According to hybrid DFT (HSE06), palmierite-type Ba<sub>3</sub>Nb<sub>2</sub>O<sub>8</sub> ((0001)-plane biaxial strain: -0.8%) has a calculated min. direct gap of 6.260 eV.

At the QSGW level, rock-salt MgSe (space group Fm-3m) ((001)-plane biaxial strain: -2%) shows a calculated min. direct gap of 4.689 eV. In the lab, unstrained MgSe (zinc blende, F-43m) shows a band gap of 4.05 eV (300 K).

At the hybrid DFT (HSE06) level, monoclinic BaBiO<sub>3</sub> (space group C2/m) ((001)-plane biaxial strain: -2%) shows a calculated min. direct gap of 1.793 eV.

According to hybrid DFT (HSE06), CsH<sub>2</sub>I (space group Pmmn) ((001)-plane biaxial strain: +1.6%) has a calculated min. direct gap of 5.509 eV.

According to M05-2X, brookite TiO<sub>2</sub> (uniaxial strain ∥ [001]: +0.8%) has a calculated min. direct gap of 7.363 eV. Experiment gives unstrained TiO2 (brookite, Pbca) a band gap of 3.2 eV.

At the DSH level, Al<sub>2</sub>BP<sub>2</sub>As (space group I-4m2) ((001) biaxial strain, ε<sub>∥</sub> = -2.4%, ε<sub>⊥</sub> = 0) shows a calculated min. direct gap of 1.617 eV.

At the hybrid DFT (HSE06) level, Li<sub>3</sub>F<sub>2</sub>Cl (space group P-3m1) shows a calculated min. direct gap of 6.125 eV.

At the CAM-B3LYP level, Pb<sub>4</sub>S<sub>2</sub>SeTe (space group C2/m) shows a calculated min. direct gap of 3.277 eV.

At the DD-RSH-CAM level, BiHAt<sub>2</sub> (space group P6<sub>3</sub>/mmc) shows a calculated min. direct gap of 1.384 eV.

According to hybrid DFT (HSE06), Rb2PdHg2Cl8 (space group C2/m) has a calculated min. direct gap of 3.393 eV.

According to AM05, MgBi2O6 (space group P42/mnm) (+1% biaxial strain in the (001) plane) (remark: doubtful: the k-points may have missed a band edge, or a crossing of bands) has a calculated min. direct gap of 0.490 eV. Experimentally, unstrained MgBi2O6 (trirutile, P42/mnm) has a band gap of 1.61 eV.

At the HSE06+D3(BJ) level, ScBiSb<sub>2</sub>Se<sub>2</sub>Te<sub>4</sub> (space group Pm) ((010)-plane biaxial strain: +0.5%) shows a calculated min. direct gap of 1.217 eV.

At the r²SCAN+D3(BJ) level, NaZnSb (space group F-43m) shows a calculated min. direct gap of 0.588 eV.

At the r²SCAN+rVV10 level, rhombohedral Mo2SSeTe2 (space group R3m) (-2.4% (0001) biaxial strain) shows a calculated min. direct gap of 1.271 eV.

At the GLLB-SC level, triclinic AlInGa2S4Se2 (space group P1) (+0.8% [010] uniaxial strain) shows a calculated min. direct gap of 1.893 eV.

At the hybrid DFT (HSE06) level, Rb2Pt (space group Fm-3m) shows a calculated min. direct gap of 2.361 eV.

At the r²SCAN+D3(BJ) level, HfTeSe<sub>2</sub>S<sub>2</sub> (space group P-1) shows a calculated min. direct gap of 0.936 eV.

According to DFT (LDA), BaSrPb<sub>2</sub>O<sub>6</sub> (space group Imm2) has a calculated min. direct gap of 0.382 eV.

According to r²SCAN+D4+SOC, Cd<sub>5</sub>S<sub>2</sub>Se<sub>3</sub> (space group R3m) ((0001)-plane biaxial strain: -0.5%) has a calculated min. direct gap of 0.936 eV.

At the HISS level, Mg<sub>2</sub>AgGaTe<sub>4</sub> (space group I-42m) (+4.5% axial strain along [001] at fixed cross-section) shows a calculated min. direct gap of 2.404 eV, an E<sub>strained</sub> − E<sub>unstrained</sub> of 10.84 meV/atom and a uniaxial tensile stress (negative in compression) of 2.376 GPa.

According to DFT (r2SCAN), In<sub>2</sub>Al<sub>3</sub>As<sub>3</sub>P<sub>2</sub> (space group R3m) (under 3 GPa pressure) has a calculated min. direct gap of 2.110 eV.

At the HSE12 level, PbHg2TeSSe (space group P21) (on the lattice of CdHg2TeSSe) shows a calculated min. direct gap of 1.939 eV.

At the hybrid DFT (HSE06) level, GaAlB<sub>2</sub>N<sub>4</sub> (space group Amm2) shows a calculated min. direct gap of 4.498 eV and a hole effective mass (harmonic mean over directions) of 0.609 m0.

According to SCAN+rVV10, α-quartz SiO<sub>2</sub> ((0001)-plane biaxial strain: +2%) has a calculated min. direct gap of 6.719 eV. Experiment gives unstrained SiO2 (P42/mnm) an optical gap of 8.75 eV (single crystal, 290 K, optical absorption threshold).

At the SCAN level, hexagonal diamond Si (space group P63/mmc) (+2% biaxial strain in the (11-20) plane) shows a calculated min. direct gap of 1.292 eV. Measurements on unstrained Si (phase not stated) find a smallest direct gap of 3.4 eV (4.2 K, at the Γ point).

At the hybrid DFT (HSE06) level, Na2MgZnSTe2 (space group Cm) shows a calculated min. direct gap of 2.809 eV.

At the hybrid DFT (HSE06) level, SrLaAsS (space group R3m) (+1.8% shear strain between [11-20] and [0001]) shows a calculated min. direct gap of 1.627 eV.

At the r²SCAN+D3(BJ) level, AuCOBr (space group Pmn2<sub>1</sub>) (lattice parameters set to CuCOBr values) shows a calculated min. direct gap of 2.980 eV.

At the HSE06+D3(BJ) level, BSe (space group R-3m) ((0001) biaxial strain, ε<sub>∥</sub> = +1.6%, ε<sub>⊥</sub> = 0) (remark: doubtful: a control may not isolate what it is meant to, or may not be quite as described) shows a calculated min. direct gap of 3.764 eV.

At the hybrid DFT (HSE06) level, LiPbSb (space group P4/nmm) shows a calculated min. direct gap of 1.063 eV.

According to hybrid DFT (HSE06), La<sub>2</sub>OS<sub>2</sub> (space group Ibam) has a calculated min. direct gap of 2.172 eV.

According to hybrid DFT (HSE06), trigonal K5RbP2 (space group P3m1) (-1.5% (0001) biaxial strain) has a calculated min. direct gap of 0.894 eV, an E<sub>strained</sub> − E<sub>unstrained</sub> of 2.007 meV/atom and a mean biaxial stress (tension positive) of -0.612 GPa.